Calculated properties

rock-salt RbF / PBE / atomic volume: 23.7 Å³ per atom; vs measured: volume = 22.43 Å³/atom (diffraction)
orthorhombic Cs3Ni2I7 [#25] / r2SCAN+rVV10 / atomic volume: 45.8 Å³ per atom
L12 Ni3Pd [Pm-3m] / r²SCAN / atomic volume: 11.7 Å³ per atom
tetragonal Cu2CoI4 [#121] / r2SCAN+U+rVV10 / atomic volume: 30.1 Å³ per atom
monoclinic Ti2N2IF [#11] / r2SCAN+rVV10 / atomic volume: 16.8 Å³ per atom
tetragonal MgInAlTe4 [#82] / r2SCAN+rVV10 / atomic volume: 34.0 Å³ per atom
cubic Ag2Se [#225] / HSE06 / atomic volume: 22.1 Å³ per atom; vs measured: Ag2Se (P212121): volume = 19.86 Å³/atom (290 K, diffraction)
tetragonal YOI [#129] / r2SCAN+D3 / atomic volume: 23.7 Å³ per atom
orthorhombic CsAgMnO3 [#51] / r2SCAN+U / atomic volume: 21.6 Å³ per atom
NaLuO2 [R-3m] / PBEsol / atomic volume: 13.0 Å³ per atom
monoclinic MgC2 [#15] / r²SCAN / atomic volume: 16.0 Å³ per atom
triclinic Mn5VO8 [#2] / r2SCAN+U / atomic volume: 11.2 Å³ per atom
hexagonal Fe2Ge [#191] / r²SCAN / atomic volume: 14.7 Å³ per atom
monoclinic Fe5CoP2 [#5] / PBE / atomic volume: 11.1 Å³ per atom
monoclinic Tl2AuNbO4 [#12] / r2SCAN+rVV10 / atomic volume: 22.5 Å³ per atom
orthorhombic CaBiUN2 [#63] / r2SCAN+rVV10 / atomic volume: 20.0 Å³ per atom
tetragonal Sr2ZnMoO6 / r2SCANh / atomic volume: 12.3 Å³ per atom; vs measured: volume = 12.46 Å³/atom (diffraction)
monoclinic Na2CO3, spin-restricted / r²SCAN / atomic volume: 11.2 Å³ per atom; vs measured: Na2CO3 (C2/m): volume = 11.52 Å³/atom (diffraction)
triclinic Co4O3(AsO4)2 [#2] / r2SCAN+U / atomic volume: 10.4 Å³ per atom
CrB2O4F2 [Cm] / r2SCAN+rVV10 / atomic volume: 8.4 Å³ per atom
monoclinic TlLu5Se8 [#12] / r2SCAN+rVV10 / atomic volume: 27.6 Å³ per atom
rhombohedral TlYSe2 [#166] / HSE06 / atomic volume: 29.2 Å³ per atom
orthorhombic BaLaNbVO6 [#49] / r²SCAN / atomic volume: 13.1 Å³ per atom
monoclinic Cs2MnFeCl6 [#12] / r2SCAN+U / atomic volume: 27.4 Å³ per atom
triclinic FeTiO3 [#1] / r2SCAN+U+rVV10 / atomic volume: 10.5 Å³ per atom; vs measured: FeTiO3 (R-3): volume = 10.53 Å³/atom (diffraction)
orthorhombic WCoSi [#63] / PBE / atomic volume: 12.2 Å³ per atom
corundum-type Co2O3 / r2SCAN+rVV10 / atomic volume: 8.3 Å³ per atom
tetragonal K4Cr3F12 [#123] / r2SCAN+U / atomic volume: 14.3 Å³ per atom
cubic LiNiGa2 [#225] / r²SCAN / atomic volume: 12.4 Å³ per atom
monoclinic Ni4PdPt [#12] / r²SCAN / atomic volume: 12.2 Å³ per atom
CaBeSi [P63/mmc] / r²SCAN / atomic volume: 19.0 Å³ per atom
monoclinic ScRe2O6 [#14] / PBE / atomic volume: 11.4 Å³ per atom